Task: estimate the r2SCAN meta-GGA result for trigonal zirconium tin nitride Zr₇Sn₂N₆ (space group P3̄m1, no. 164).
Answer: volume 15 Å³ per atom

Q: What does HSE06 hybrid DFT give for tetragonal La₂ONBr (space group I4̄m2, no. 119)?
A: The calculated band gap is 2.4 eV.

Task: estimate the r2SCAN meta-GGA result for scheelite ZrGeO₄.
Answer: volume 10 Å³ per atom
As measured, it has a volume of 10.41 Å³/atom (diffraction).

Task: estimate the r2SCAN meta-GGA result for orthorhombic AlNd₃LaLiO₈ (space group Amm2, no. 38) (remark: 4f levels left out).
Answer: calculated band gap 2.9 eV

Task: estimate the HSE06 hybrid DFT result for CaPuO4 (space group C2/m) (remark: the magnetic order is undecided).
Answer: net moment 0.3 μB per atom

Q: What does r2SCAN meta-GGA give for orthorhombic Ti-Re-Ni-Ga compound Ti₂ReNi₂Ga (space group Cmcm, no. 63) (remark: the magnetic order is undecided)?
A: The net moment is 0.0 μB per atom.

Task: estimate the HSE06 hybrid DFT result for BiVO4 (space group I41/acd).
Answer: calculated band gap 4.1 eV

Q: What does r2SCAN meta-GGA give for orthorhombic NbAgO₂F₂ (space group Cmmm, no. 65)?
A: The shear modulus is 22 GPa and the Young's modulus is 62 GPa.

Q: What does r2SCAN meta-GGA give for YScAl (space group I4/mmm)?
A: The bulk modulus is 62 GPa.

Q: What does a learned potential, on slabs that it relaxed and DFT didn't give for NaGdOs3Si3 (space group P4/nmm)?
A: The mean surface energy of the equilibrium shape, from slabs that a learned potential relaxed and DFT didn't is 0.79 J/m², the share of the equilibrium shape on its main form of face, from slabs that a learned potential relaxed and DFT didn't is 76 %, the flatness of the equilibrium shape, from slabs that a learned potential relaxed and DFT didn't is 6.15, the elongation of the equilibrium shape, from slabs that a learned potential relaxed and DFT didn't is 1 and the sphericity of the equilibrium shape, from slabs that a learned potential relaxed and DFT didn't is 0.57.

Q: What does r2SCAN meta-GGA give for the (112̄2) facet of hexagonal nickel gallium germanide Ni₂Ga₂Ge (space group P6₃/mmc, no. 194) (nonmagnetic calculation)?
A: The surface energy is 1.1 J/m².

Task: estimate the HSE06 hybrid DFT result for La3GaO6 (space group Cmc21).
Answer: calculated least direct gap 5.65 eV, density 6.15 g/cm³ and energy above competing phases 2 meV/atom

Q: What does r2SCAN meta-GGA give for the (110) facet of cubic molybdenum cobalt germanide MoCoGe (space group F4̄3m, no. 216)?
A: The work function is 5.0 eV.

Task: estimate the optB86b-vdW result for tetragonal HfMgLi₂Cs₄As₄ (space group I4̄2m, no. 121).
Answer: density 4.90 g/cm³ and energy above competing phases -38 meV/atom

Task: estimate the r2SCAN meta-GGA result for hexagonal vanadium tungsten carbide VW₂C₃ (space group P6₃/mmc, no. 194).
Answer: net moment 0.0 μB per atom

Q: What does HSE06 hybrid DFT give for tetragonal PdCs₂Si₅Se₄S₈ (space group I4/mcm, no. 140)?
A: The calculated band gap is 3.0 eV.

Task: estimate the r2SCAN+rVV10 result for orthorhombic Al₂Zr₂SiTe (space group Cmcm, no. 63).
Answer: volume 20 Å³ per atom

Task: estimate the r2SCAN meta-GGA result for the (111) surface of CaLaScHfO6 (space group P21).
Answer: surface energy 1.4 J/m²

Q: What does optB86b-vdW give for the (001) facet of tetragonal Hf-Bi compound HfBi (space group P4/nmm, no. 129)?
A: The work function is 4.5 eV.

Task: estimate the r2SCAN+rVV10 result for Pb2LuTaO6 (space group R3).
Answer: energy of formation -2.6 eV per atom

Task: estimate the r2SCAN meta-GGA result for monoclinic Al₃LiSiB₂O₁₀ (space group Pc, no. 7).
Answer: calculated band gap 7.7 eV

Task: estimate the r2SCAN+U result for triclinic Nb₁₀TiFeCa₈Tl₄O₃₉ (space group P1, no. 1) (remark: the magnetic order is undecided).
Answer: net moment 0.1 μB per atom

Task: estimate the r2SCAN meta-GGA result for tetragonal iron aluminum boride Fe₂AlB₂ (space group P4/mbm, no. 127).
Answer: largest atomic moment 1.57 μB, magnetisation 0.79 T, size of the spin polarisation at Fermi level 81 % and lead of parallel spins over the best other order 67 meV per magnetic atom
In the lab, Fe2AlB2 (Cmmm) shows an ordered moment of 1.22 μB (for Fe, 5 K, SQUID saturation magnetization per Fe atom). In the lab, FeAl0.5B (alloy, Cmmm) shows a saturation moment per atom of 0.476 μB (2 K, SQUID saturation magnetization).

Q: What does r2SCAN meta-GGA give for orthorhombic barium copper indium sulfide BaCuInS₃ (space group Cmcm, no. 63)?
A: The net moment is 0.0 μB per atom.

Q: What does RPBE give for the (001) facet of orthorhombic manganese cobalt germanide Mn₃Co₄Ge₆ (space group Cmm2, no. 35)?
A: The adsorption energy of CO by RPBE is -1.05 eV, the adsorption energy of COOH by RPBE is -0.17 eV and the adsorption energy of CO less that of COOH by RPBE is -0.88 eV.

Q: What does HSEsol give for Ag5MgBeAl5Te12 (space group P1)?
A: The net moment is 0.0 μB per atom.

Task: estimate the r2SCAN+U result for NiAl2GeO6 (space group Pna21).
Answer: largest atomic moment 1.67 μB, magnetisation 0.00 T and lead of parallel spins over the best other order -1 meV per magnetic atom

Q: What does r2SCAN meta-GGA give for the (101̄) facet of monoclinic sodium scandium iridium oxide Na₁₅Sc₇Ir₈O₃₀ (space group C2/m, no. 12)?
A: The surface energy is 1.4 J/m².

Q: What does r2SCAN meta-GGA give for monoclinic yttrium zirconium vanadium oxide YZr₂VO₈ (space group P2/c, no. 13)?
A: The surface energy of the lowest termination of (001) is 0.82 J/m².

Task: estimate the r2SCAN meta-GGA result for tetragonal indium zirconium nitride InZr₂N₂ (space group P4/nmm, no. 129).
Answer: density 7.02 g/cm³, energy above competing phases 141 meV/atom, cohesive energy 6.09 eV/atom and states at Fermi level 0.29 per eV per atom

Q: What does r2SCAN+rVV10 give for the (101̄1) facet of rhombohedral magnesium nickel nitride Mg₂NiN₂ (space group R3̄m, no. 166)?
A: The surface energy is 1.1 J/m².

Q: What does r2SCAN meta-GGA give for LiMgFe4As4 (space group P4mm)?
A: The net moment is 0.0 μB per atom.